PET-OMat-S (machine-learned potential) gives VZr2CN2 (space group Immm) a shear modulus (Hill average) of 144.4 GPa and a Young's modulus (Hill average) of 357.4 GPa. PET-OMat-S (machine-learned potential) predicts that In6AlP4As3 (space group R3m) has a shear modulus (Hill average) of 29.98 GPa, a Young's modulus (Hill average) of 76.32 GPa, an elastic constant C11 of 100.9 GPa, an elastic constant C12 of 35.95 GPa, an elastic constant C13 of 29.41 GPa and an elastic constant C33 of 112.1 GPa. PET-OMat-S (machine-learned potential) predicts that trigonal MnCuTe2 (space group P-3m1, No. 164) has a shear modulus (Hill average) of 11.91 GPa, a Young's modulus (Hill average) of 33.40 GPa, an elastic constant C11 of 79.43 GPa, an elastic constant C12 of 49.73 GPa, an elastic constant C13 of 46.90 GPa and an elastic constant C33 of 68.70 GPa. MACE-MPA-0 (machine-learned potential) predicts that rhombohedral Al3AsS3 (space group R3m, No. 160) has a shear modulus (Hill average) of 14.11 GPa, a Young's modulus (Hill average) of 37.35 GPa, an elastic constant C11 of 61.03 GPa, an elastic constant C12 of 33.47 GPa, an elastic constant C13 of 21.93 GPa and an elastic constant C33 of 46.89 GPa. PET-OMat-S (machine-learned potential) gives ScBi2FeO6 (space group R3) a shear modulus (Hill average) of 48.33 GPa, a Young's modulus (Hill average) of 125.4 GPa, an elastic constant C11 of 206.1 GPa, an elastic constant C12 of 105.2 GPa, an elastic constant C13 of 50.42 GPa and an elastic constant C33 of 141.4 GPa. PET-OMat-S (machine-learned potential) gives monoclinic W3NbGeSi7 (space group Cm, No. 8) a shear modulus (Hill average) of 147.0 GPa, a Young's modulus (Hill average) of 352.9 GPa, a Poisson's ratio (Hill average) of 0.201, a longitudinal speed of sound in a polycrystal of 6.631 km/s, a transverse speed of sound in a polycrystal of 4.058 km/s and an elastic Debye temperature of 551.2 K. PET-OMAD-S+D3(BJ) (machine-learned potential) gives rhombohedral Ga3Al4NAs6 (space group R3m, No. 160) a shear modulus (Hill average) of 23.69 GPa, a Young's modulus (Hill average) of 64.55 GPa, an elastic constant C11 of 104.9 GPa, an elastic constant C12 of 79.24 GPa, an elastic constant C13 of 43.98 GPa and an elastic constant C33 of 162.3 GPa. vdW-DF2 gives Sn2GeSi (space group P-4m2) a shear modulus (Hill average) of 25.64 GPa, a Young's modulus (Hill average) of 61.69 GPa, an elastic constant C11 of 71.16 GPa, an elastic constant C12 of 10.78 GPa, an elastic constant C13 of 21.84 GPa and an elastic constant C33 of 60.52 GPa. PBE predicts that trigonal CaNbAsO6 (space group P312, No. 149) has a shear modulus (Hill average) of 47.58 GPa, a Young's modulus (Hill average) of 123.9 GPa, an elastic constant C11 of 238.8 GPa, an elastic constant C12 of 122.7 GPa and an elastic constant C13 of 51.15 GPa. PET-MAD-S 1.6 (machine-learned potential) gives trigonal GaAl2As3 (space group P3m1, No. 156) a shear modulus (Hill average) of 39.91 GPa, a Young's modulus (Hill average) of 99.94 GPa, a Poisson's ratio (Hill average) of 0.252, a Vickers hardness (empirical estimate) of 6.026 GPa, a longitudinal speed of sound in a polycrystal of 5.345 km/s and a transverse speed of sound in a polycrystal of 3.077 km/s. GFN1-xTB (tight binding) predicts that orthorhombic ordered GaP0.25As0.5Sb0.25 (space group Pmm2, No. 25) has a shear modulus (Hill average) of 29.73 GPa, a Young's modulus (Hill average) of 76.46 GPa, a Poisson's ratio (Hill average) of 0.286, a Vickers hardness (empirical estimate) of 4.490 GPa, a longitudinal speed of sound in a polycrystal of 4.508 km/s and a transverse speed of sound in a polycrystal of 2.469 km/s. SevenNet-l3i5 (machine-learned potential) predicts that wurtzite gallium nitride (space group P6_3mc, No. 186) has a shear modulus (Hill average) of 94.85 GPa, a Young's modulus (Hill average) of 241.0 GPa, an elastic constant C11 of 313.9 GPa, an elastic constant C12 of 129.0 GPa, an elastic constant C13 of 86.71 GPa and an elastic constant C33 of 343.3 GPa. When GaN (P63mc) is measured, the shear modulus is 123 GPa (isotropic average of measured elastic constants), the Young's modulus is 308 GPa (single crystal), the C11 is 377 GPa (wurtzite, single crystal, 300 K, ultrasound resonance), the C12 is 145 GPa (wurtzite), the C13 is 106 GPa (wurtzite, single crystal, bulk) and the C33 is 379 GPa (wurtzite).